First-principles data

crystal & space group & system & theory & remark & result & expt. \\
\hline
Pb2Sn2SeSTe2 & Pm & - & SOGGA11 & - & highest zone-center phonon frequency of the computed cell 166.7 cm^-1; mixing energy relative to PbSnSTe and PbSnSeTe in the P21/m structure 3.047 meV atom⁻¹ & - \\
orthorhombic WRu$_3$ & Pmm2 & - & LDA & doubtful: it includes the strain energy of another functional's geometry & E$_f$ -0.02 eV/atom & - \\
rhombohedral GdAlO$_3$ & R-3c & - & PBEsol & - & atomic volume 10.2 Å3/atom & GdAlO3 (Pnma): volume = 10.38 Å³/atom (295 K, diffraction) \\
trigonal PdO$_2$ & P-3m1 & - & r2SCAN+rVV10 & - & E$_f$ -0.48 eV/atom & - \\
orthorhombic TaRu & Cmmm & - & r2SCAN & - & atomic volume 15.7 Å3/atom & TaRu (P4/mmm): volume = 15.79 Å³/atom (diffraction) \\
tetragonal CaLa$_2$Hg$_3$ & P4/mmm & - & PET-OMAD-S (machine-learned potential) & - & minimum optical phonon frequency ω$_{min}$ at the Γ point (imaginary modes negative) 41.66 cm^-1 & - \\
tetragonal Mn$_2$Bi & P4/nmm & - & PBEsol & not the ground state & magnetization M 1.66 μB/atom & - \\
trigonal LuTiSbO$_6$ & P312 & - & PBEsol & - & incompressibility 163 GPa & - \\
cubic TaNiSi & F-43m & under 20 GPa & PBEsol & - & atomic volume 13.6 Å3/atom & - \\
BaSi4O9 & C2 & - & GW (G0W0 from PBEsol) & - & calculated minimum vertical band gap 6.714 eV & - \\
3R β-CuCNS & R3m & - & MS2 & - & calculated minimum vertical band gap 2.572 eV & CuCNS (rhombohedral beta-CuCNS, R3m): smallest direct gap = 3.84 eV (film, UV-vis absorption) \\
triclinic As$_2$SnSe$_5$ & P1 & with the lattice vectors of Sb$_2$SnSe$_5$ & PET-OMAD-S+D3(BJ) (machine-learned potential) & without LO-TO splitting & maximum zone-center phonon frequency (no LO-TO splitting) 261 cm^-1 & - \\
trigonal Rh$_2$In$_2$Sn & P-3m1 & - & GAM & - & near-Fermi-level density of states (DOS, window half-width ≈ 0.2 eV) 0.485 states/eV per atom & - \\
BeHg2Se2Te & Imm2 & - & r2SCAN & - & minimum optical phonon frequency ω$_{min}$ at the Γ point (imaginary modes negative) 22.59 cm^-1 & - \\
rhombohedral BaTiO3 & R3m & +1.6% biaxial strain in the (0001) plane & rigid-ion Morse (force field) & doubtful & atomic volume 13.1 Å3/atom & unstrained BaTiO3 (R3m): volume = 12.83 Å³/atom (diffraction) \\
orthorhombic PdB & Cmcm & - & PBEsol & - & near-Fermi-level density of states (DOS, window half-width ≈ 0.2 eV) 0.332 states/eV per atom; mean magnitude of the group velocity on the Fermi surface 5.574 10⁵ m/s; direction-averaged Drude plasma frequency 5.673 eV; bulk resistivity × MFP, directional mean 10.26 10⁻¹⁶ Ω m² & - \\
W4S5Se3 & P3m1 & at 1 GPa & rVV10 & - & atomic volume 19.2 Å3/atom & - \\
rhombohedral BaSrLaTaO$_6$ & R3 & - & MACE-MPA-0 (machine-learned potential) & - & incompressibility 116 GPa & - \\
cubic MgTi$_3$N & Pm-3m & - & vdW-DF & - & atomic volume 15.2 Å3/atom & - \\
hexagonal Cu$_2$Si & P-62m & - & r2SCAN+rVV10 & - & atomic volume 11.9 Å3/atom & - \\
trigonal ScCu$_2$AlO$_4$ & P-3m1 & - & DD-RSH-CAM & - & calculated E$_{gap}$ 4.29 eV & - \\
tetragonal RbAgH$_3$ & I4/mmm & with the lattice vectors of KAgH$_3$ & PET-OMat-S (machine-learned potential) & without LO-TO splitting & maximum zone-center phonon frequency (no LO-TO splitting) 1491 cm^-1 & - \\
orthorhombic VZn$_5$ & Cmmm & - & r2SCAN & - & near-Fermi-level density of states (DOS, window half-width ≈ 0.2 eV) 0.394 states/eV per atom & - \\
tetragonal NaLiTeO$_4$ & I-4 & uniaxial strain ε = +2.4% along [110] & r2SCAN & without LO-TO splitting & maximum zone-center phonon frequency (no LO-TO splitting) 795 cm^-1 & - \\